According to r2SCAN+U, Fe4O3F5 (Cm) has an atomic volume of 11.2 Å3/atom. According to r2SCAN+U, monoclinic Pu2F5 (C2/c, no. 15) has an atomic volume of 14.7 Å3/atom. According to DFT (r2SCAN), triclinic Li4As2O7 (lithium pyroarsenate) (P-1, no. 2) has an atomic volume of 11.6 Å3/atom. At the DFT (r2SCAN) level, triclinic Tl3AuO6 (P-1, no. 2) shows an atomic volume of 13.7 Å3/atom. According to DFT (r2SCAN), tetragonal YMgSi2 (I41/amd, no. 141) has an atomic volume of 19.8 Å3/atom. According to r2SCAN+rVV10, monoclinic C14H8S4 (dibenzotetrathiafulvalene) (P2/c, no. 13) has an atomic volume of 12.0 Å3/atom. According to DFT (r2SCAN), cubic HfTaNb2 (Fm-3m, no. 225) has an atomic volume of 18.9 Å3/atom. According to DFT (r2SCAN), hexagonal YNi2In3 (P6/mmm, no. 191) has an atomic volume of 19.5 Å3/atom. At the DFT (r2SCAN) level, Rb4CaZn3F12 (Im-3m) shows an atomic volume of 14.7 Å3/atom. According to DFT (r2SCAN), tetragonal NiRhPt2 (P4/mmm, no. 123) has an atomic volume of 13.9 Å3/atom. At the r2SCAN+rVV10 level, EuAt2 (P-3m1) shows an atomic volume of 46.2 Å3/atom. According to DFT (r2SCAN), orthorhombic La3NiPt2 (Pnma, no. 62) has an atomic volume of 25.0 Å3/atom. At the DFT (r2SCAN) level, monoclinic CaTi2TeO8 (C2/m, no. 12) shows an atomic volume of 12.1 Å3/atom. According to DFT (r2SCAN), orthorhombic Rb2Ga2O(OH)6 (Aea2, no. 41) has an atomic volume of 12.4 Å3/atom. At the r2SCAN+rVV10 level, triclinic Pb2OsF8 (P-1, no. 2) shows an atomic volume of 14.0 Å3/atom. At the DFT (r2SCAN) level, Ba2Au4GaSn3 (P-4m2) shows an atomic volume of 25.6 Å3/atom. According to DFT (r2SCAN), Zr3InC2 MAX phase has an atomic volume of 16.6 Å3/atom. According to r2SCAN+rVV10, C12H8CoN4O2 (P21/c) has an atomic volume of 10.2 Å3/atom. At the DFT (r2SCAN) level, Sr3TcN3 (R-3) shows an atomic volume of 19.0 Å3/atom. In the lab, C6H10ClN3 (C2/c) shows a volume of 10.27 Å³/atom (273 K, diffraction). According to r2SCAN+rVV10, monoclinic C6H10ClN3 (C2/c, no. 15) has an atomic volume of 9.5 Å3/atom. According to r2SCAN+rVV10, monoclinic Ba6As3S (P21/c, no. 14) has an atomic volume of 39.1 Å3/atom. According to r2SCAN+rVV10, Cs2ReO3Cl3 (Pnma) has an atomic volume of 25.0 Å3/atom. According to DFT (r2SCAN), tetragonal TbRhSi3 (I4mm, no. 107) has an atomic volume of 16.9 Å3/atom. At the DFT (r2SCAN) level, tetragonal Ti2CoPt9 (P4/mmm, no. 123) shows an atomic volume of 14.9 Å3/atom. At the DFT (r2SCAN) level, monoclinic Sr2PtAu (P21/m, no. 11) shows an atomic volume of 27.8 Å3/atom. Experiment gives MnBC5O5Cl2 (Fdd2) a volume of 17.30 Å³/atom (173 K, diffraction). According to r2SCAN+U+rVV10, MnBC5O5Cl2 (Fdd2) has an atomic volume of 16.2 Å3/atom. At the r2SCAN+rVV10 level, monoclinic Pb(XeF2)3(PF6)2 (C2/m, no. 12) shows an atomic volume of 15.8 Å3/atom. According to DFT (r2SCAN), tetragonal PdAg3 (I4/mmm, no. 139) has an atomic volume of 16.6 Å3/atom. At the DFT (r2SCAN) level, SrRh6Sn6 (Immm) shows an atomic volume of 18.7 Å3/atom. According to r2SCAN+U, CaNiAs2O7 (P21/c) has an atomic volume of 13.0 Å3/atom. At the DFT (r2SCAN) level, tetragonal Pd4Pt4Te (I4/mmm, no. 139) shows an atomic volume of 15.7 Å3/atom. At the DFT (r2SCAN) level, triclinic NaTm(SeO4)2 (P-1, no. 2) shows an atomic volume of 13.0 Å3/atom.